DFT results

DFT (r2SCAN) run on hexagonal Ti4AgC3 in P6_3/mmc finished: density = 5.71 g cm⁻³, energy relative to competing phases = 47 meV atom⁻¹, energy of cohesion = 6.34 eV per atom, DOS at the Fermi level = 0.44 per eV per atom
r2SCAN+DMFT at 600 K with a fixed double counting, paramagnetic run on orthorhombic Sr3Ni2Cu4P6 in Immm finished: DMFT-calculated electronic gap of the paramagnet = 0.0 eV, DMFT mass enhancement = 1.12, Sommerfeld coefficient γ per formula unit from DMFT = 13.9 mJ/(mol K²), highest DMFT-calculated instantaneous local moment along the quantization axis = 0.97 μ_B, largest dynamically screened local magnetic moment along a single axis in the paramagnetic phase (DMFT) = 0.07 μ_B
DFT (r2SCAN) run on KZnSb in P-6m2 finished: density = 3.97 g cm⁻³, energy relative to competing phases = 12 meV atom⁻¹, energy of cohesion = 2.13 eV per atom
DFT (r2SCAN) run on FeB-type lanthanum monosilicide finished: density = 5.35 g cm⁻³, energy relative to competing phases = -28 meV atom⁻¹, energy of cohesion = 5.10 eV per atom, DOS at the Fermi level = 0.70 per eV per atom; vs experiment: density 5.43 g/cm³ (X-ray)
hybrid DFT (HSE06) run on monoclinic SbAsSe3 in P2_1/c finished: computed direct band gap = 1.91 eV
DFT (r2SCAN) run on Ti5Sn3O in P63/mcm finished: magnetic moment per atom = 0.00 μB/atom
DFT (r2SCAN) run on La8Ge5Se in I-4, (211) surface finished: surface energy σ = 0.94 J m⁻²
DFT (r2SCAN) run on cubic CaPb7 in Fm-3m finished: magnetic moment per atom = 0.00 μB/atom
DFT (r2SCAN) run on tetragonal Sm2Ru5Ga9 in I4/mmm finished: tensile strain at maximum stress = 36 %, ideal tensile strength along the c axis = 15.6 GPa
DFT (r2SCAN) run on orthorhombic ruthenium tetraboride in Pmmn finished: mean atomic volume = 8.1 A^3/atom
r2SCAN+rVV10 run on trigonal chromium diselenide in P-3m1 finished: maximum on-site magnetic moment = 2.65 μ_B, spontaneous magnetization = 0.44 T, magnitude of the spin polarization at the Fermi level = 53 %, magnetic energy difference ΔE = E_other − EFM (lowest-energy other order) = 10.3 meV per magnetic atom
r2SCAN+rVV10 run on tetragonal yttrium oxytelluride in I4/mmm finished: magnetic moment per atom = 0.00 μB/atom
DFT (r2SCAN) run on rhombohedral potassium metaantimonate in R-3 finished: formation energy from the elements = -1.78 eV per atom
r2SCAN+U run on olivine MnFeSiO4 finished: formation energy from the elements = -2.36 eV per atom
PBEsol+DMFT at 600 K with a fixed double counting, paramagnetic run on Co2Ge in Pnma finished: DMFT-calculated electronic gap of the paramagnet = 0.0 eV, DMFT mass enhancement = 1.71, Sommerfeld coefficient γ per formula unit from DMFT = 20.4 mJ/(mol K²), highest DMFT-calculated instantaneous local moment along the quantization axis = 1.45 μ_B, largest dynamically screened local magnetic moment along a single axis in the paramagnetic phase (DMFT) = 0.38 μ_B; vs experiment: Co2Ge (hexagonal, P63/mmc): band gap 0 eV (metallic, no gap)
hybrid DFT (HSE06) run on chalcopyrite AgGaSe2 in I-42d finished: computed E_gap = 1.44 eV; vs experiment: band gap 1.8 eV (chalcopyrite, 298 K, direct)
DFT (r2SCAN) run on ZnTi4N3 in P63/mmc finished: magnetic moment per atom = 0.00 μB/atom
r2SCAN+rVV10 run on CsCu2P in I41/amd finished: mean atomic volume = 26.4 A^3/atom
AFQMC on cohesion (against r2SCAN) run on tetragonal KMgP in P4/nmm finished: AFQMC correction to the cohesive energy = -0.03 eV per atom
r2SCAN+DMFT at 600 K with a fixed double counting, paramagnetic run on V2AlN in P63/mmc finished: DMFT-calculated electronic gap of the paramagnet = 0.0 eV, DMFT mass enhancement = 1.30, Sommerfeld coefficient γ per formula unit from DMFT = 6.4 mJ/(mol K²), highest DMFT-calculated instantaneous local moment along the quantization axis = 1.81 μ_B, largest dynamically screened local magnetic moment along a single axis in the paramagnetic phase (DMFT) = 0.20 μ_B
DFT (r2SCAN) run on cubic Co3CdN (110) surface in Pm-3m finished: work function = 4.47 eV
DFT (r2SCAN) run on MoMnPt6 in P4/mmm finished: formation energy from the elements = -0.40 eV per atom
DFT (r2SCAN) run on tetragonal Na2MgGeTe4 in I-42m finished: compression modulus = 22 GPa
r2SCAN+DMFT at 600 K run on PrNiO3 in R-3c (remark: 4f levels left out) finished: magnetic-ion share of the DOS at whichever edge of that gap has the smaller share = 0.00 %
r2SCAN+rVV10 run on Ba2NiZn in P63/mmc finished: formation energy from the elements = -0.09 eV per atom
r2SCAN+U run on tetragonal FeVSbO6 in P4_2nm finished: magnetic moment per atom = 0.00 μB/atom
DFT (r2SCAN) run on Sc2TeS2 in Immm finished: formation energy from the elements = -1.93 eV per atom
DFT (r2SCAN) run on ε-Fe2N-type tungsten semicarbide (11-21) surface finished: surface energy σ = 2.49 J m⁻²
DFT (r2SCAN) run on tetragonal dicobalt boride in I4/mcm finished: mean atomic volume = 8.6 A^3/atom; vs experiment: volume 8.85 Å³/atom (diffraction)
hybrid DFT (HSE06) run on LiMo2O4 in Imm2 finished: formation energy from the elements = -1.91 eV per atom
r2SCAN+rVV10 run on rock-salt lead polonide finished: density = 9.51 g cm⁻³, energy relative to competing phases = -144 meV atom⁻¹, energy of cohesion = 3.10 eV per atom; vs experiment: density 9.6 g/cm³ (halite)
hybrid DFT (HSE06) run on Ca5Y3Mn3Ti5O24 in P1 finished: computed direct band gap = 2.74 eV